Computed values

## BeCaTe2 (I-42d)
r²SCAN results
remark: doubtful
electron band mass: 1.21 m₀

## Mn2LaSi2N (Cmmm)
MACE-MPA-0 (machine-learned potential) results
formation enthalpy: -0.64 eV per atom

## C4HN5 (P21/c)
HSE06+D3(BJ) results
computed energy gap: 5.17 eV

## HfSb2 (Pnma)
MACE-MPA-0 (machine-learned potential) results
minimum optical phonon frequency ω_min at the Γ point (imaginary modes negative): 53.72 cm⁻¹

## Cu6In2SnSb (copper indium tin antimonide) (Pmm2)
GGA-PBEsol results
volume per atom: 16.8 Å^3/atom

## InBN2 (P3m1)
GGA-PBEsol results
remark: doubtful
total (electronic + ionic) dielectric constant: 24.4

## TaYNiSrO6 (F-43m)
r²SCAN results
largest atomic spin magnetic moment: 1.666 μ_B

## SrAuIn2Ge (I4mm)
DFT-LDA results
electronic DOS in a window of about ±0.2 eV centered on the Fermi energy: 0.273 states/eV per atom

## Ni2Co3Ge (nickel cobalt germanide) (P-3m1)
SCAN results
remark: doubtful
volume per atom: 11.2 Å^3/atom

## SrHfSe3 (strontium hafnium selenide) (I4/mcm)
MACE-MPA-0 (machine-learned potential) results
remark: without LO-TO splitting
ω_max(Γ): 242 cm⁻¹

## ordered Ga0.625Al0.375As (Cm), at 2 GPa
r²SCAN results
lattice parameter a: 27.02 Å
lattice parameter b: 3.966 Å
unit-cell parameter c: 6.862 Å
density: 4.804 g/cm3
⟨dNN⟩: 2.432 Å
shortest bond length from As to its first coordination sphere: 2.429 Å

## C2F3N (P21/c), at 1.5 GPa
r2SCAN+D3(BJ) results
computed smallest direct gap: 7.351 eV

## FeNiAs (P-62m), spins parallel
optB86b-vdW results
volume per atom: 12.2 Å^3/atom

## alpha-PbO2-type SnO2, -4.5% biaxial strain parallel to (100)
DSH results
computed energy gap: 4.29 eV
observed: SnO2 (Pbcn): band gap = 3.74 eV (film, optical transmission)

## CaMgPH (R-3m), +2% biaxial strain in the (0001) plane
HSE results
volume per atom: 19.0 Å^3/atom

## ordered Mg0.25Cd0.75Se0.25Te0.75 (R3m)
r²SCAN results
density: 5.178 g/cm3
⟨dNN⟩: 2.759 Å
lattice parameter a: 4.534 Å
unit-cell parameter c: 44.49 Å
avg. NN distance at the Mg site (4 neighbors): 2.717 Å

## ordered NaMgAs0.5P0.5 (P-4m2)
TPSS results
volume per atom: 22.4 Å^3/atom

## CoNiSi2 (cobalt nickel silicide) (Pmc2_1), +0.5% biaxial strain parallel to (001)
r²SCAN results
lattice parameter a: 3.133 Å
lattice parameter b: 5.803 Å
unit-cell parameter c: 5.160 Å
density: 6.152 g/cm3
⟨dNN⟩: 2.262 Å
shortest bond length from Si to its first coordination sphere: 2.247 Å

## BaMg5Ga2 intermetallic (Immm)
SevenNet-0 (machine-learned potential) results
minimum optical phonon frequency ω_min at the Γ point (imaginary modes negative): 54.18 cm⁻¹

## NbP2 (niobium phosphide) (C2/m), -2% biaxial strain parallel to (010)
HSE results
computed energy gap: 0.00 eV

## PdS2Br6 (P-1), lattice fixed to that of PdSe2Br6
HSEsol results
remark: doubtful
hole conductivity effective mass (directional harmonic mean): 1.258 m₀

## Ba3TiAl2O9 (barium titanium aluminum oxide) (P-3m1)
MACE-MPA-0 (machine-learned potential) results
volume per atom: 12.6 Å^3/atom

## ZnAl2SnO6 (zinc aluminum tin oxide) (R3), ordered R3 structure with 77% unlike-atom pairs
r²SCAN results
volume per atom: 9.9 Å^3/atom

## Zr3C2 (zirconium carbide) (P4/mbm)
r²SCAN results
computed energy gap: 0.00 eV